Relaxed structures from a DFT study of Bi on Se's site in PbSe (Fm-3m)

They can include metastable forms and reference structures, such as a clean host or a free molecule. Learned potentials proposed many of the starting structures, and made any amorphous part.

A periodic cell (BiPb27Se26, charge -1), relaxed in r2SCAN+rVV10:
54
Lattice="9.2109 0 -9.2109 0 9.2109 -9.2109 9.2109 9.2109 0" pbc="T T T"
Pb 9.224 9.224 -18.412
Bi 12.29 12.283 -15.35
Se 15.383 15.359 -15.361
Se 9.192 9.205 -15.338
Pb 9.203 3.074 -12.277
Se 9.196 6.157 -12.263
Se 6.145 9.198 -12.284
Pb 9.216 9.219 -12.29
Se 12.276 9.198 -12.252
Pb 15.336 9.217 -12.295
Se 9.184 12.287 -12.25
Se 15.364 12.28 -12.276
Pb 15.335 15.338 -12.301
Se 12.275 15.363 -12.254
Pb 12.257 12.274 -12.237
Se 9.213 3.076 -9.218
Pb 3.076 6.136 -9.203
Pb 9.218 6.137 -9.206
Se 6.163 6.152 -9.228
Se 12.297 6.154 -9.238
Se 3.087 9.205 -9.232
Pb 6.139 9.217 -9.212
Se 9.224 9.205 -9.204
Pb 12.292 9.218 -9.202
Se 15.377 9.204 -9.226
Se 6.174 12.283 -9.237
Pb 9.224 12.289 -9.2
Se 12.296 12.283 -9.171
Pb 15.359 12.284 -9.223
Se 9.223 15.368 -9.203
Se 6.175 9.196 -6.15
Pb 6.18 12.272 -6.162
Pb 3.071 3.068 -6.141
Se 6.112 3.068 -6.144
Pb 9.172 3.075 -6.134
Pb 0.011 6.136 -6.143
Se 3.077 6.089 -6.141
Pb 6.121 6.124 -6.148
Se 9.187 6.155 -6.128
Pb 12.271 6.177 -6.149
Pb 3.072 9.162 -6.141
Pb 9.226 9.216 -6.137
Pb 15.339 9.213 -6.145
Se 12.288 9.254 -6.138
Se 9.251 12.285 -6.129
Se 3.072 3.072 -3.103
Pb 6.118 3.067 -3.094
Pb 3.065 6.128 -3.094
Pb 9.213 6.133 -3.079
Se 6.14 6.152 -3.076
Pb 12.279 9.215 -3.084
Se 9.198 9.21 -3.049
Pb 3.083 3.077 -0.046
Pb 6.137 6.135 -0.001

A periodic cell (BiPb27Se26, charge -1), relaxed in r2SCAN+rVV10 with forces of up to 0.15 eV/Å left:
54
Lattice="9.2109 0 -9.2109 0 9.2109 -9.2109 9.2109 9.2109 0" pbc="T T T"
Pb 12.224 9.223 -15.412
Se 9.239 9.234 -15.307
Bi 12.332 12.321 -15.306
Se 15.439 15.396 -15.33
Pb 15.272 9.236 -12.365
Pb 15.264 15.333 -12.368
Pb 9.145 9.229 -12.347
Pb 12.178 12.287 -12.266
Pb 18.366 12.289 -12.336
Se 9.243 6.18 -12.228
Se 6.189 9.22 -12.243
Se 12.312 9.218 -12.203
Se 9.216 12.311 -12.21
Se 15.409 12.304 -12.233
Se 12.31 15.396 -12.204
Pb 9.16 6.163 -9.269
Pb 6.079 9.226 -9.279
Pb 9.173 12.298 -9.256
Pb 15.305 12.291 -9.271
Pb 12.236 15.363 -9.251
Se 9.248 3.105 -9.188
Pb 12.205 3.082 -9.237
Se 6.207 6.18 -9.186
Se 12.338 6.184 -9.191
Se 3.128 9.234 -9.189
Se 9.269 9.242 -9.162
Pb 12.237 9.232 -9.244
Se 15.419 9.232 -9.182
Se 6.223 12.31 -9.214
Se 9.269 15.389 -9.164
Se 12.357 12.319 -9.122
Pb 9.187 3.082 -6.226
Pb 6.078 6.13 -6.201
Pb 12.221 6.186 -6.2
Pb 9.179 9.232 -6.191
Pb 15.291 9.233 -6.197
Pb 6.156 12.283 -6.246
Pb 12.26 12.303 -6.165
Pb 9.175 15.359 -6.195
Se 6.171 3.099 -6.092
Se 3.123 6.125 -6.095
Se 9.236 6.184 -6.094
Se 6.228 9.217 -6.117
Se 12.337 9.299 -6.09
Se 9.306 12.319 -6.077
Pb 6.067 3.072 -3.149
Pb 3.016 6.13 -3.133
Pb 9.153 6.14 -3.135
Pb 12.228 9.231 -3.13
Se 3.125 3.097 -3.05
Se 6.188 6.182 -3.035
Se 9.248 9.231 -3.015
Pb 6.082 6.141 -0.062
Pb 9.163 9.215 -0.058

A periodic cell (BiPb64Se63, charge -1), relaxed in r2SCAN+rVV10:
128
Lattice="-12.2813 0 12.2813 0 12.2813 12.2813 -12.2813 12.2813 0" pbc="T T T"
Pb -3.07 3.07 0.009
Pb -6.141 6.136 0.003
Pb -9.207 9.206 0.01
Pb -3.074 0.007 3.073
Se -3.154 3.07 3.072
Pb -0.043 3.069 3.076
Se -6.137 6.141 3.07
Pb -3.074 6.132 3.072
Se -9.21 9.125 3.072
Pb -12.273 9.206 3.075
Pb -6.147 9.205 3.07
Pb -9.211 12.234 3.073
Se -12.298 12.263 3.075
Se -6.141 3.07 6.142
Pb -3.079 3.07 6.135
Pb -12.28 6.136 6.142
Se -9.212 6.142 6.146
Pb -6.147 6.136 6.136
Se -3.072 6.143 6.144
Se -12.284 9.21 6.147
Pb -9.212 9.206 6.135
Se -6.139 9.21 6.143
Pb -3.072 9.211 6.14
Se -15.353 12.278 6.145
Pb -12.276 12.288 6.139
Pb -12.276 18.414 6.138
Se -9.212 12.263 6.161
Pb -9.216 15.35 6.188
Se -12.3 15.351 6.163
Se -9.21 3.069 9.129
Pb -9.21 0.007 9.209
Pb -12.274 3.07 9.212
Pb -6.147 3.069 9.204
Pb -15.351 6.138 9.212
Se -12.283 6.142 9.215
Pb -9.21 6.132 9.209
Se -6.138 6.142 9.211
Se -15.351 9.211 9.212
Pb -12.278 9.21 9.216
Se -9.21 9.21 9.213
Pb -6.142 9.211 9.211
Se -3.07 9.21 9.212
Se -18.419 12.278 9.211
Pb -15.351 12.284 9.213
Se -12.283 12.278 9.216
Pb -9.21 12.288 9.218
Se -6.138 12.279 9.211
Pb -3.07 12.283 9.212
Se -15.351 15.351 9.212
Pb -12.274 15.352 9.222
Pb -6.147 15.351 9.213
Pb -15.351 18.419 9.213
Se -12.283 18.424 9.216
Pb -9.211 18.414 9.217
Pb -12.278 21.492 9.216
Se -9.21 15.351 9.298
Pb -9.206 3.07 12.24
Se -12.295 3.07 12.268
Se -15.349 6.142 12.281
Pb -12.27 6.132 12.294
Se -9.208 6.158 12.266
Se -18.417 9.21 12.279
Pb -15.348 9.21 12.286
Se -12.281 9.211 12.283
Pb -9.208 9.214 12.291
Se -6.136 9.21 12.279
Pb -24.551 12.289 12.294
Se -21.489 12.263 12.266
Pb -18.425 12.288 12.288
Se -15.348 12.278 12.28
Pb -12.273 12.285 12.291
Se -9.208 12.278 12.281
Pb -6.141 12.284 12.284
Se -3.067 12.279 12.281
Pb -9.206 15.35 12.301
Se -18.401 15.351 12.263
Pb -15.342 15.351 12.29
Se -12.28 15.351 12.284
Se -6.135 15.351 12.279
Pb -18.425 18.413 12.288
Se -15.348 18.424 12.28
Pb -12.274 18.418 12.29
Se -9.208 18.423 12.281
Pb -15.348 21.492 12.285
Se -12.281 21.492 12.283
Pb -6.157 15.349 15.349
Pb -18.376 15.35 15.349
Se -12.298 6.158 15.356
Pb -9.211 6.184 15.353
Se -15.351 9.21 15.353
Pb -12.273 9.215 15.356
Pb -6.147 9.213 15.351
Se -9.21 9.294 15.354
Se -18.403 12.262 15.352
Pb -15.346 12.287 15.353
Se -12.282 12.278 15.356
Pb -9.21 12.298 15.354
Se -6.137 12.278 15.352
Bi -21.49 15.351 15.355
Se -15.266 15.351 15.353
Pb -12.262 15.351 15.358
Se -9.209 15.351 15.353
Se -18.403 18.438 15.352
Pb -15.347 18.414 15.353
Se -12.283 18.424 15.356
Pb -9.211 18.403 15.354
Se -15.35 21.492 15.353
Se -12.284 9.211 18.428
Pb -9.212 9.214 18.417
Pb -18.431 12.289 18.413
Se -15.352 12.279 18.426
Pb -12.279 12.285 18.423
Se -9.212 12.278 18.427
Pb -6.147 12.284 18.417
Se -18.406 15.351 18.439
Pb -15.351 15.351 18.416
Se -12.285 15.351 18.429
Pb -9.215 15.351 18.406
Se -21.493 18.438 18.442
Pb -18.432 18.412 18.413
Se -15.353 18.423 18.426
Se -18.421 21.491 18.424
Pb -15.353 21.491 18.421
Se -12.283 12.279 21.497
Se -15.351 15.351 21.494
Se -18.419 18.423 21.492
Se -21.492 21.492 21.494
Pb -18.424 21.491 21.492

A periodic cell (BiPb27Se26, charge -1), relaxed in HSE06:
54
Lattice="9.2109 0 -9.2109 0 9.2109 -9.2109 9.2109 9.2109 0" pbc="T T T"
Pb 9.224 9.222 -18.415
Se 15.383 15.362 -15.361
Se 9.194 9.203 -15.338
Bi 12.288 12.278 -15.349
Se 9.198 6.154 -12.261
Se 6.141 9.201 -12.286
Pb 9.212 9.218 -12.287
Se 12.276 9.199 -12.251
Se 9.188 12.287 -12.25
Pb 12.259 12.278 -12.252
Se 15.363 12.28 -12.274
Pb 18.415 12.281 -12.283
Pb 15.335 15.339 -12.301
Se 12.274 15.364 -12.255
Se 9.212 3.076 -9.212
Pb 3.072 6.132 -9.205
Pb 9.219 6.139 -9.208
Se 6.165 6.15 -9.227
Se 12.299 6.155 -9.234
Se 3.089 9.201 -9.233
Pb 6.139 9.218 -9.212
Se 9.224 9.207 -9.201
Pb 12.286 9.223 -9.199
Se 15.376 9.204 -9.226
Se 6.178 12.283 -9.238
Pb 9.23 12.284 -9.195
Se 12.297 12.285 -9.169
Pb 15.353 12.281 -9.22
Se 9.223 15.365 -9.202
Pb 6.173 12.275 -6.165
Se 6.106 3.069 -6.142
Pb 9.182 3.071 -6.135
Se 3.077 6.083 -6.138
Pb 6.123 6.124 -6.15
Se 9.193 6.156 -6.127
Pb 12.274 6.176 -6.15
Pb 3.071 9.172 -6.144
Se 6.173 9.197 -6.149
Pb 9.225 9.224 -6.141
Pb 15.338 9.218 -6.148
Se 12.289 9.266 -6.138
Se 9.258 12.286 -6.131
Pb 12.28 12.278 -6.144
Pb 9.22 15.341 -6.143
Se 3.072 3.071 -3.107
Pb 6.116 3.067 -3.098
Pb 3.064 6.125 -3.09
Se 6.14 6.15 -3.075
Pb 9.21 6.134 -3.079
Pb 6.128 9.215 -3.085
Se 9.201 9.207 -3.05
Pb 12.276 9.218 -3.086
Pb 3.081 3.072 -0.031
Pb 6.136 6.133 -0.003

A periodic cell (BiPb27Se26, net moment 1 μB), relaxed in HSE06:
54
Lattice="9.2109 0 -9.2109 0 9.2109 -9.2109 9.2109 9.2109 0" pbc="T T T"
Pb 9.218 6.161 -15.359
Se 9.196 9.219 -15.351
Pb 15.34 18.399 -15.355
Bi 12.288 12.282 -15.348
Se 15.381 15.346 -15.347
Se 9.215 6.144 -12.276
Se 6.151 9.211 -12.275
Pb 9.211 9.198 -12.293
Se 12.288 9.217 -12.258
Pb 6.152 12.279 -12.272
Se 9.225 12.284 -12.283
Se 15.377 12.28 -12.26
Pb 18.403 12.281 -12.267
Se 12.29 15.349 -12.257
Pb 15.346 15.35 -12.291
Pb 12.281 18.403 -12.296
Pb 12.256 12.275 -12.206
Se 9.201 3.073 -9.225
Se 6.151 6.142 -9.21
Pb 9.21 6.142 -9.217
Se 12.288 6.137 -9.229
Pb 3.067 6.159 -9.208
Pb 15.345 6.152 -9.212
Se 3.075 9.216 -9.229
Pb 6.131 9.196 -9.215
Se 9.215 9.216 -9.211
Pb 12.279 9.195 -9.207
Se 15.362 9.212 -9.21
Se 6.142 12.282 -9.202
Pb 9.198 12.285 -9.227
Se 12.273 12.282 -9.162
Pb 15.367 12.281 -9.234
Se 9.215 15.355 -9.211
Pb 6.22 12.272 -6.172
Se 9.263 12.283 -6.152
Se 6.103 3.071 -6.121
Pb 9.134 3.075 -6.122
Se 3.079 6.066 -6.136
Se 9.197 6.136 -6.139
Pb 6.127 6.156 -6.143
Pb 12.274 6.222 -6.149
Pb 3.068 9.129 -6.146
Se 6.167 9.217 -6.138
Pb 9.216 9.193 -6.149
Se 12.286 9.286 -6.139
Pb 12.282 12.28 -6.143
Se 3.095 3.073 -3.112
Se 6.151 6.14 -3.064
Pb 3.07 6.157 -3.087
Pb 9.214 6.154 -3.079
Pb 6.134 9.207 -3.077
Se 9.214 9.213 -3.065
Pb 3.091 3.074 -0.08
Pb 9.21 9.21 -0.005

A periodic cell (BiPb27Se26, charge -1), relaxed in DD-RSH-CAM:
54
Lattice="9.2109 0 -9.2109 0 9.2109 -9.2109 9.2109 9.2109 0" pbc="T T T"
Pb 9.224 9.224 -18.412
Bi 12.29 12.283 -15.35
Se 15.383 15.359 -15.361
Se 9.192 9.205 -15.338
Pb 9.203 3.074 -12.277
Se 9.196 6.157 -12.263
Se 6.145 9.198 -12.284
Pb 9.216 9.219 -12.29
Se 12.276 9.198 -12.252
Pb 15.336 9.217 -12.295
Se 9.184 12.287 -12.25
Se 15.364 12.28 -12.276
Pb 15.335 15.338 -12.301
Se 12.275 15.363 -12.254
Pb 12.257 12.274 -12.237
Se 9.213 3.076 -9.218
Pb 3.076 6.136 -9.203
Pb 9.218 6.137 -9.206
Se 6.163 6.152 -9.228
Se 12.297 6.154 -9.238
Se 3.087 9.205 -9.232
Pb 6.139 9.217 -9.212
Se 9.224 9.205 -9.204
Pb 12.292 9.218 -9.202
Se 15.377 9.204 -9.226
Se 6.174 12.283 -9.237
Pb 9.224 12.289 -9.2
Se 12.296 12.283 -9.171
Pb 15.359 12.284 -9.223
Se 9.223 15.368 -9.203
Se 6.175 9.196 -6.15
Pb 6.18 12.272 -6.162
Pb 3.071 3.068 -6.141
Se 6.112 3.068 -6.144
Pb 9.172 3.075 -6.134
Pb 0.011 6.136 -6.143
Se 3.077 6.089 -6.141
Pb 6.121 6.124 -6.148
Se 9.187 6.155 -6.128
Pb 12.271 6.177 -6.149
Pb 3.072 9.162 -6.141
Pb 9.226 9.216 -6.137
Pb 15.339 9.213 -6.145
Se 12.288 9.254 -6.138
Se 9.251 12.285 -6.129
Se 3.072 3.072 -3.103
Pb 6.118 3.067 -3.094
Pb 3.065 6.128 -3.094
Pb 9.213 6.133 -3.079
Se 6.14 6.152 -3.076
Pb 12.279 9.215 -3.084
Se 9.198 9.21 -3.049
Pb 3.083 3.077 -0.046
Pb 6.137 6.135 -0.001

A periodic cell (BiPb27Se26, net moment 1 μB), relaxed in DD-RSH-CAM:
54
Lattice="9.2109 0 -9.2109 0 9.2109 -9.2109 9.2109 9.2109 0" pbc="T T T"
Pb 9.218 6.161 -15.359
Se 9.196 9.219 -15.351
Pb 15.34 18.399 -15.355
Bi 12.288 12.282 -15.348
Se 15.381 15.346 -15.347
Se 9.215 6.144 -12.276
Se 6.151 9.211 -12.275
Pb 9.211 9.198 -12.293
Se 12.288 9.217 -12.258
Pb 6.152 12.279 -12.272
Se 9.225 12.284 -12.283
Se 15.377 12.28 -12.26
Pb 18.403 12.281 -12.267
Se 12.29 15.349 -12.257
Pb 15.346 15.35 -12.291
Pb 12.281 18.403 -12.296
Pb 12.256 12.275 -12.206
Se 9.201 3.073 -9.225
Se 6.151 6.142 -9.21
Pb 9.21 6.142 -9.217
Se 12.288 6.137 -9.229
Pb 3.067 6.159 -9.208
Pb 15.345 6.152 -9.212
Se 3.075 9.216 -9.229
Pb 6.131 9.196 -9.215
Se 9.215 9.216 -9.211
Pb 12.279 9.195 -9.207
Se 15.362 9.212 -9.21
Se 6.142 12.282 -9.202
Pb 9.198 12.285 -9.227
Se 12.273 12.282 -9.162
Pb 15.367 12.281 -9.234
Se 9.215 15.355 -9.211
Pb 6.22 12.272 -6.172
Se 9.263 12.283 -6.152
Se 6.103 3.071 -6.121
Pb 9.134 3.075 -6.122
Se 3.079 6.066 -6.136
Se 9.197 6.136 -6.139
Pb 6.127 6.156 -6.143
Pb 12.274 6.222 -6.149
Pb 3.068 9.129 -6.146
Se 6.167 9.217 -6.138
Pb 9.216 9.193 -6.149
Se 12.286 9.286 -6.139
Pb 12.282 12.28 -6.143
Se 3.095 3.073 -3.112
Se 6.151 6.14 -3.064
Pb 3.07 6.157 -3.087
Pb 9.214 6.154 -3.079
Pb 6.134 9.207 -3.077
Se 9.214 9.213 -3.065
Pb 3.091 3.074 -0.08
Pb 9.21 9.21 -0.005
